formula	symmetry	system	method	remark	result	measured
Rh-Au-Cu compound RhAuCu4	Pmmm, no. 47	-1.5% (001) biaxial strain	r²SCAN	-	volume 12.9 Å³/atom	-
V5IrSi2	P-4m2	-	SCAN	-	density of states within about 0.2 eV of the Fermi level 0.620 states/eV per atom	-
La2IrO5 (lanthanum iridium oxide)	I4/m, no. 87	-	PET-OMAD-S (machine-learned potential)	-	volume 14.8 Å³/atom	-
Ti2Rh2Co2ZnAl	P4mm, no. 99	-	GGA-PBEsol	-	volume 12.8 Å³/atom	-
PbBr2 (plumbous bromide)	R-3m, no. 166	-	r2SCAN0	-	computed band gap 4.29 eV	PbBr2 (Pnma): band gap 4.23 eV (from exciton spectrum)
Mg5B3O9F	Cm, no. 8	-	r²SCAN	-	electron effective mass 0.47 m_e	-
Cu2CoSnS4	Fmm2	-3% uniaxial strain along [010]	GGA-PBEsol	-	largest spin moment on one atom 1.845 μB; energy relative to the unstrained cell 4.880 meV/atom; uniaxial stress, positive in tension -2.645 GPa	-
AmO2 (americium(IV) oxide)	Fm-3m, no. 225	+1.5% (001) biaxial strain	r²SCAN	-	volume 13.2 Å³/atom	unstrained AmO2 (Fm-3m): volume 12.95 Å³/atom (diffraction)
K2LiCrH6 (potassium lithium chromium hydride)	P-3m1, no. 164	-	LDA	-	largest spin moment on one atom 2.803 μB	-
CsBH2F2	P1, no. 1	-	rSCAN	doubtful: it includes the strain energy of another functional's geometry	formation energy -1.79 eV/atom	-
Sc4VP5 (scandium vanadium phosphide)	Immm, no. 71	-	PBEsol+DMFT	-	computed band gap 0.00 eV	-
Hf-Mn-Co-Rh compound HfMnCoRh	F-43m, no. 216	uniaxially strained by +1% along [001], zero transverse strain	MACE-MPA-0 (machine-learned potential)	-	energy relative to the unstrained cell 1.029 meV/atom; uniaxial stress, positive in tension 2.184 GPa	-
Na5BiO5 (sodium bismuth oxide)	C2/m, no. 12	at the lattice parameters of Ag5BiO5	LDA	-	computed band gap 0.79 eV	-
Co4PtNi	P-6m2	-	MACE-MPA-0 (machine-learned potential)	-	elastic constant C44 73.67 GPa; Poisson's ratio (Hill average) 0.300; longitudinal speed of sound in a polycrystal 5.394 km/s; transverse speed of sound in a polycrystal 2.885 km/s; elastic Debye temperature 418.8 K	-
LiYbTe2 (lithium ytterbium telluride)	R-3m, no. 166	-	BEEF-vdW	-	elastic Debye temperature 196.4 K	-
BaSF	C2/m, no. 12	-	GGA-PBEsol	-	formation energy -2.71 eV/atom	-
GePtO4	I41md	-	HSE	-	formation energy -1.15 eV/atom	-
Nb2ZrSeTe5	P3m1, no. 156	-1.2% (0001) biaxial strain	r2SCAN+D3(BJ)	-	computed band gap 0.00 eV	-
Hf6NO	P-3, no. 147	-1% (0001) biaxial strain	GGA-PBEsol	-	volume 16.7 Å³/atom	-
C8H12S4	P-1, no. 2	-	HSE06+D3	doubtful	hole mass (harmonic mean over directions) 2.226 m_e	-
Cd2Ti2SnO8	C2/m	-	r2SCAN+rVV10	-	computed band gap 3.04 eV	-
Na6CdSn2	C2/m	-	r²SCAN	-	lattice constant a 10.25 Å; lattice constant b 5.458 Å; lattice constant c 9.351 Å; density 3.116 g/cm³; mean distance to the nearest neighbour 3.041 Å; β of the conventional cell 96.63 °	-
InSH	Pm, no. 6	uniaxially strained by +2% along [001], zero transverse strain	rev-vdW-DF2	-	computed band gap 1.49 eV	-
Sc2O2Se	Immm	-	r²SCAN	-	hole mass (harmonic mean over directions) 1.142 m_e	-